compound & space group & system & theory & volume per atom [Å³/atom] & experiment \\
\hline
YCr3FeC & P6/mmm & - & DFT (PBE) & 13.0 & - \\
ordered ZnSe$_{0.25}$S$_{0.75}$ & P$\bar{4}$3m & under 15 GPa pressure & Stillinger-Weber (force field) & 18.3 & - \\
hawleyite (cadmium sulphide) & - & -2% isotropic strain within the (001) plane & DFT (PBEsol) & 24.3 & unstrained CdS (F-43m): volume = 24.81 Å³/atom (diffraction) \\
Au$_2$ZnSnS$_4$ & I$\bar{4}$2m & - & DFT (PBEsol) & 22.1 & - \\
BaCdPF & P4/nmm & - & DFT (LDA) & 20.8 & - \\
Ga$_2$Al$_2$AsP$_3$ & Fmm2 & +2% [010] uniaxial strain & DFT (PBE) & 21.7 & - \\
K$_2$TaNbO$_6$ & R3m & under 6 GPa pressure & DFT (PBEsol) & 12.3 & - \\
orthorhombic lithium indium sulfide & - & - & PBE+D3(BJ) & 22.4 & volume = 22.43 Å³/atom (diffraction) \\